Computed values

We ran r2SCAN+U shifted to the HSE06 gap on monoclinic Mn1 O6 Te1 Zn2 (C2/c, no. 15) and found that its refractive index at long wavelengths is 1.94, its electronic permittivity is 3.75, its refractive index at 589 nm is 2.00, its birefringence at long wavelengths is 0.055, its birefringence at 589 nm is 0.070 and its onset of direct absorption at 1 per μm is 3.07 eV.

When tetragonal Ag2 Al1 As1 Se4 (I-4, no. 82) is calculated with r2SCAN+rVV10 shifted to the HSE06 gap, the refractive index at long wavelengths is 2.99, the electronic permittivity is 8.95, the refractive index at 589 nm is 3.94, the birefringence at long wavelengths is 0.050, the birefringence at 589 nm is 0.354 and the onset of direct absorption at 1 per μm is 1.80 eV.

When orthorhombic NaNb3O8 (sodium triniobate) (Pmmn, no. 59) is calculated with r2SCAN shifted to the HSE06 gap, the refractive index at long wavelengths is 2.01, the electronic permittivity is 4.05, the refractive index at 589 nm is 2.07, the birefringence at long wavelengths is 0.105, the birefringence at 589 nm is 0.112 and the Abbe number is 27.

When BaSe3 (Pc) is calculated with r2SCAN+rVV10 shifted to the HSE06 gap, the refractive index at long wavelengths is 2.58, the electronic permittivity is 6.64, the refractive index at 589 nm is 2.92, the birefringence at long wavelengths is 0.491, the birefringence at 589 nm is 0.802 and the onset of direct absorption at 1 per μm is 1.55 eV.

We ran r2SCAN+U shifted to the HSE06 gap on orthorhombic Co1 O4 V1 (Cmcm, no. 63) and found that its refractive index at long wavelengths is 2.34, its electronic permittivity is 5.46, its refractive index at 589 nm is 2.44, its birefringence at long wavelengths is 0.116, its birefringence at 589 nm is 0.116 and its Abbe number is 17.

When AcCuZr2N4 (Cmcm) is calculated with r2SCAN shifted to the HSE06 gap, the refractive index at long wavelengths is 3.21, the electronic permittivity is 10.3, the refractive index at 589 nm is 3.14, the birefringence at long wavelengths is 0.093, the birefringence at 589 nm is 0.279 and the onset of direct absorption at 1 per μm is 0.91 eV.

We ran r2SCAN+rVV10 shifted to the HSE06 gap on orthorhombic As1 Ba2 Hg1 P1 (Cmc2_1, no. 36) and found that its refractive index at long wavelengths is 3.29, its electronic permittivity is 10.8, its refractive index at 589 nm is 3.95, its birefringence at long wavelengths is 0.101, its birefringence at 589 nm is 0.524 and its onset of direct absorption at 1 per μm is 0.96 eV.

We ran r2SCAN+rVV10 shifted to the HSE06 gap on orthorhombic Cl2 Cs2 I2 Pd1 (Cmmm, no. 65) and found that its refractive index at long wavelengths is 1.92, its electronic permittivity is 3.68, its refractive index at 589 nm is 2.05, its birefringence at long wavelengths is 0.437, its birefringence at 589 nm is 0.661 and its onset of direct absorption at 1 per μm is 2.98 eV.

We ran r2SCAN shifted to the HSE06 gap on Ag2CuP4O12 (C2/c) and found that its refractive index at long wavelengths is 1.66, its electronic permittivity is 2.75, its refractive index at 589 nm is 1.68, its birefringence at long wavelengths is 0.047, its birefringence at 589 nm is 0.055 and its Abbe number is 49.

We ran r2SCAN shifted to the HSE06 gap on monoclinic GeO2 (germania) (C2/c, no. 15) and found that its refractive index at long wavelengths is 1.51, its electronic permittivity is 2.27, its refractive index at 589 nm is 1.52, its birefringence at long wavelengths is 0.015, its birefringence at 589 nm is 0.016 and its Abbe number is 50. In experiments on GeO2 (P42/mnm), the electronic permittivity is 4.1 (in the basal plane). In experiments on GeO2 (hexagonal, P3121), the size of the birefringence is 0.04. In experiments on GeO2 (phase not stated), the refractive index is 1.708 (at 589 nm, 4-coordinate polymorph).

When triclinic S28 Si5 Y12 (P1, no. 1) is calculated with r2SCAN shifted to the HSE06 gap, the refractive index at long wavelengths is 2.52, the electronic permittivity is 6.34, the refractive index at 589 nm is 2.66, the birefringence at long wavelengths is 0.012, the birefringence at 589 nm is 0.013 and the onset of direct absorption at 1 per μm is 2.94 eV.

When monoclinic Ce1 Cl1 Se1 (P2_1/c, no. 14) is calculated with r2SCAN+rVV10 shifted to the HSE06 gap, the refractive index at long wavelengths is 2.09, the electronic permittivity is 4.35, the refractive index at 589 nm is 2.15, the birefringence at long wavelengths is 0.123, the birefringence at 589 nm is 0.146 and the Abbe number is 21.

We ran r2SCAN shifted to the HSE06 gap + spin-orbit coupling on cubic Ba2 O6 Po1 Ti1 (Fm-3m, no. 225) and found that its refractive index at long wavelengths is 2.38, its electronic permittivity is 5.68, its refractive index at 589 nm is 2.54, its Abbe number is 9.7, its onset of direct absorption at 1 per μm is 2.80 eV and its theoretical onset above band gap is 0.00 eV.

We ran r2SCAN shifted to the HSE06 gap on monoclinic Nb1 O6 Pu1 Sr2 (C2/m, no. 12) and found that its refractive index at long wavelengths is 2.28, its electronic permittivity is 5.21, its refractive index at 589 nm is 2.74, its birefringence at long wavelengths is 0.140, its birefringence at 589 nm is 0.200 and its onset of direct absorption at 1 per μm is 1.85 eV.

When tetragonal Ag2 Al1 B1 S4 (I-4, no. 82) is calculated with r2SCAN shifted to the HSE06 gap, the refractive index at long wavelengths is 2.41, the electronic permittivity is 5.83, the refractive index at 589 nm is 2.52, the birefringence at long wavelengths is 0.075, the birefringence at 589 nm is 0.084 and the Abbe number is 17.

When trigonal Ca1 Co1 Np1 O6 (P-31c, no. 163) is calculated with r2SCAN shifted to the HSE06 gap + spin-orbit coupling, the refractive index at long wavelengths is 2.24, the electronic permittivity is 5.01, the refractive index at 589 nm is 2.38, the birefringence at long wavelengths is 0.292, the birefringence at 589 nm is 0.358 and the onset of direct absorption at 1 per μm is 2.52 eV.

When monoclinic Pu2 Rb2 Te6 Zr1 (C2/m, no. 12) is calculated with r2SCAN+rVV10 shifted to the HSE06 gap, the refractive index at long wavelengths is 2.64, the electronic permittivity is 6.95, the refractive index at 589 nm is 3.35, the birefringence at long wavelengths is 0.435, the birefringence at 589 nm is 1.153 and the onset of direct absorption at 1 per μm is 1.78 eV.

We ran r2SCAN shifted to the HSE06 gap on rhombohedral Cs2 F12 In3 Li1 (R-3m, no. 166) and found that its refractive index at long wavelengths is 1.45, its electronic permittivity is 2.11, its refractive index at 589 nm is 1.46, its birefringence at long wavelengths is 0.023, its birefringence at 589 nm is 0.025 and its Abbe number is 77.

When monoclinic Cs3 Nd1 Se6 Tm2 (C2/m, no. 12) is calculated with r2SCAN+rVV10 shifted to the HSE06 gap, the refractive index at long wavelengths is 2.28, the electronic permittivity is 5.22, the refractive index at 589 nm is 2.43, the birefringence at long wavelengths is 0.073, the birefringence at 589 nm is 0.103 and the Abbe number is 11.

We ran r2SCAN+rVV10 shifted to the HSE06 gap on K2CrP2S7 (C2/m) and found that its refractive index at long wavelengths is 2.20, its electronic permittivity is 4.83, its refractive index at 589 nm is 2.32, its birefringence at long wavelengths is 0.223, its birefringence at 589 nm is 0.284 and its onset of direct absorption at 1 per μm is 2.61 eV.

We ran r2SCAN shifted to the HSE06 gap on monoclinic O5 Pu1 V1 (C2/c, no. 15) and found that its refractive index at long wavelengths is 2.24, its electronic permittivity is 5.03, its refractive index at 589 nm is 2.43, its birefringence at long wavelengths is 0.319, its birefringence at 589 nm is 0.482 and its onset of direct absorption at 1 per μm is 2.58 eV.

We ran r2SCAN+rVV10 shifted to the HSE06 gap on C22H20CoN6O10 (P-1) and found that its refractive index at long wavelengths is 1.75, its electronic permittivity is 3.06, its refractive index at 589 nm is 1.79, its birefringence at long wavelengths is 0.492, its birefringence at 589 nm is 0.549 and its Abbe number is 25.

We ran r2SCAN+rVV10 shifted to the HSE06 gap on triclinic C18H12O14Yb2 (P-1, no. 2) and found that its refractive index at long wavelengths is 1.64, its electronic permittivity is 2.69, its refractive index at 589 nm is 1.66, its birefringence at long wavelengths is 0.150, its birefringence at 589 nm is 0.161 and its Abbe number is 47.

We ran r2SCAN+rVV10 shifted to the HSE06 gap on rhombohedral Be2 Cl8 Cs1 Np1 (R-3, no. 148) and found that its refractive index at long wavelengths is 1.71, its electronic permittivity is 2.91, its refractive index at 589 nm is 1.73, its birefringence at long wavelengths is 0.019, its birefringence at 589 nm is 0.023 and its Abbe number is 49.